Simulation summary

* LaPtSi (space group I41md, no. 109): r²SCAN+rVV10 density of states within about 0.4 eV of the Fermi level 0.613 states/eV per atom
* MnNiSi (space group P63/mmc): RPBE theoretical band gap 0.00 eV
* MnNi (space group P-6m2, no. 187): SevenNet-l3i5 (machine-learned potential) volume 10.8 Å³/atom; vs measured: MnNi (P4/mmm): volume 11.89 Å³/atom (diffraction)
* tantalum diantimonide (space group C2/m, no. 12): DFT-PBEsol energy of formation -0.20 eV/atom
* SeTeW, 2D sheet: rVV10 (remark: doubtful: it includes the strain energy of another functional's geometry) energy of formation -0.07 eV/atom
* SSeW, 2D sheet, two layers, turned 180°, S over a hollow: HSE06@PBE (remark: doubtful) electron affinity 2.95 eV
* Ge2S5Sb2, 2D sheet, two layers, turned 180°, S over a deeper S: r²SCAN+rVV10 electron affinity 4.78 eV
* hexagonal NiSe (space group P63/mmc): PET-OMat-S (machine-learned potential) energy of formation -0.23 eV/atom; vs measured: NiSe (phase not stated): formation enthalpy -14.1 kcal/mol (298 K)